Computed values

orthorhombic Li3NbO4 [Pmn21, No. 31]; GGA-PBEsol (remark: without LO-TO splitting); highest zone-center phonon: 814 cm-1
tetragonal Mg2HfTl [P4/mmm, No. 123]; PBEsol with the coupling to phonons; Sommerfeld coefficient γ: 5.39 mJ/(mol K²)
monoclinic Ti2O3S [C2, No. 5]; r²SCAN; volume: 14.4 Å³/atom
monoclinic GaAlV2O8 [Cm, No. 8]; GGA-PBE (remark: without LO-TO splitting); highest zone-center phonon: 972 cm-1
monoclinic SrCrF8 [P2/m, No. 10]; r²SCAN+rVV10; volume: 14.9 Å³/atom
Na2Zn3As2Te [P63mc]; GGA-PBE; density: 4.52 g/cm³; energy above competing phases: -1 meV/atom; cohesive energy: 2.18 eV/atom
Na2CuAs [Cmcm], gap: HSE06, wavelength: 589, thickness: 500; r²SCAN+rVV10; calculated Kane energy of the transition across the least direct gap: 0.67 eV
hexagonal HfRh6Si4 [P-6m2, No. 187]; r²SCAN; density: 9.79 g/cm³; energy above competing phases: -6 meV/atom; cohesive energy: 6.19 eV/atom; states at Fermi level: 0.33 per eV per atom
SrRuPH [P4/nmm]; r²SCAN+rVV10; magnetic moment: 0.00 μB/atom
artroeite (PbAl(OH)2F3); r²SCAN+rVV10; volume: 10.8 Å³/atom [observed: volume = 11.03 Å³/atom (diffraction)]
Ca2Mg4Cd5 [Ibam]; GGA-PBEsol; volume: 23.5 Å³/atom
monoclinic ScCr3Se4S2 [C2/m, No. 12]; r²SCAN+rVV10; calculated least direct gap: 0.36 eV
antiperovskite La3AlN; GGA-PBEsol; resistivity at 300 K of a square wire 8 nm wide: 46.7 μΩ cm
monoclinic Bi2ZnPdO6 [C2/c, No. 15]; r²SCAN; density: 9.13 g/cm³; energy above competing phases: 25 meV/atom; cohesive energy: 3.84 eV/atom
tetragonal CsLaS6 [P4/nbm, No. 125]; r²SCAN; formation energy: -1.07 eV/atom
Li2Be3Si [R-3m]; r²SCAN; volume: 11.1 Å³/atom
monoclinic Cu3Al3Ge8Se14 [C2, No. 5]; r²SCAN; hole mass in the heaviest direction: 1.68 mₑ; holes' distance to the next band at their edge: 0.17 eV; electrons' least distance to the next band, among the states near their edge: 0.00 eV; holes' least distance to the next band, among the states near their edge: 0.06 eV; distance from the electrons' edge to the other spin's: 0.00 eV; distance from the holes' edge to the other spin's: 0.00 eV
tetragonal Ba5Sb2Te5F6 [P4mm, No. 99]; rev-vdW-DF2; magnetic moment: 0.00 μB/atom
orthorhombic In2TiOF4 [Pnma, No. 62]; r²SCAN+rVV10; density: 4.79 g/cm³; energy above competing phases: 41 meV/atom; cohesive energy: 4.78 eV/atom
trigonal CsHgCl3 [P3221, No. 154]; HSE; calculated least direct gap: 2.69 eV
monoclinic ZrTi2S6 [C2/m, No. 12]; r²SCAN; electronic permittivity: 12.28
tetragonal Rb3Ga5Al4 [I-4m2, No. 119]; r²SCAN; calculated Kane energy of the transition across the least direct gap: 1.71 eV; calculated height of the onset of absorption above the band gap: 0.16 eV
orthorhombic CdSeO4 [Pmn21, No. 31]; at 0 K, r²SCAN; largest clamped Pockels coefficient r: 1.99 pm/V; clamped n³r in the best direction: 11.9 pm/V; largest clamped n³r over the permittivity along the field: 1.47 pm/V
tetragonal YNiC [P4/mmm, No. 123]; r²SCAN; volume: 15.3 Å³/atom